Computed values

PW91 predicts that Mo (+1.6% (001) biaxial strain, out-of-plane dimension fixed) has a density of states within about 0.2 eV of the Fermi level of 0.660 states/eV per atom, a mean Fermi velocity of 7.475 10⁵ m/s, a Drude plasma energy (mean over directions) of 8.252 eV, a Drude plasma energy (in the basal plane) of 8.234 eV, a Drude plasma energy (along c) of 8.289 eV and a resistivity times mean free path, ρλ (mean over directions) of 6.294 10⁻¹⁶ Ω m². As measured, Mo (Im-3m) has a product of resistivity and mean free path of 6.2 10⁻¹⁶ Ω m² (film, 295 K, by Fuchs' model, Fuchs-Sondheimer fit of resistivity against thickness). As measured, unstrained Mo (Im-3m) has a plasma energy of 7.5 eV, a plasma energy of 5.78 eV (from infrared Drude fit, optical) and a plasma energy of 7.46 eV (Drude fit by eye to infrared optical constants).

DFT (LDA) gives B2 CoAl a density of states within about 0.2 eV of the Fermi level of 0.392 states/eV per atom, a Drude plasma energy (mean over directions) of 4.197 eV and a resistivity times mean free path, ρλ (mean over directions) of 16.12 10⁻¹⁶ Ω m².

DFT-PBEsol predicts that NaAlSi (space group P4/nmm) (under 2 GPa pressure) has a density of states within about 0.2 eV of the Fermi level of 0.150 states/eV per atom, a shear modulus (Hill average) of 22.87 GPa, a Young's modulus (Hill average) of 59.84 GPa, an elastic constant C11 of 81.82 GPa, an elastic constant C12 of 58.45 GPa and an elastic constant C13 of 26.86 GPa.

SCAN gives cubic TiH2 (under 3 GPa pressure) a density of states within about 0.2 eV of the Fermi level of 0.532 states/eV per atom and a mean Fermi velocity of 2.019 10⁵ m/s.

RPBE+SOC predicts that WC-type TaN has a density of states within about 0.2 eV of the Fermi level of 0.024 states/eV per atom.

vdW-DF-C09 gives D03 Cu3Al a density of states within about 0.2 eV of the Fermi level of 0.264 states/eV per atom and a mean Fermi velocity of 11.91 10⁵ m/s.

DFT-PBEsol predicts that HfV2N3 (space group P-3m1) has a density of states within about 0.2 eV of the Fermi level of 0.701 states/eV per atom, a Drude plasma energy (mean over directions) of 5.367 eV, a Drude plasma energy (in the basal plane) of 5.334 eV, a Drude plasma energy (along c) of 5.433 eV, a resistivity times mean free path, ρλ (mean over directions) of 6.984 10⁻¹⁶ Ω m² and a resistivity times mean free path, ρλ (in the basal plane) of 6.857 10⁻¹⁶ Ω m².

DFT-PBEsol predicts that Pt has a density of states within about 0.2 eV of the Fermi level of 1.768 states/eV per atom, a mean Fermi velocity of 4.333 10⁵ m/s, a shear modulus (Hill average) of 68.31 GPa, a Young's modulus (Hill average) of 190.1 GPa, an elastic constant C11 of 363.9 GPa and an elastic constant C12 of 257.2 GPa. Experimentally, it has a shear modulus of 64 GPa (fcc), a Young's modulus of 173 GPa (293 K, 99.9% Pt), a C11 of 346.7 GPa (single crystal, 300 K) and a C12 of 250.7 GPa (single crystal, 300 K).